With DFT (PBE), we obtain for AlN [F-43m] a calculated min. direct gap of 4.179 eV. As measured, AlN (F-43m) has a smallest direct gap of 5.93 eV (film, spectroscopic ellipsometry). With DFT-LDA, we obtain for ordered In0.25Ga0.75N [P-4m2] a calculated min. direct gap of 0.890 eV. As measured, In0.25Ga0.75N (alloy, P63mc) has a band gap of 2.55 eV (film, 105 nm, 295 K, optical transmission).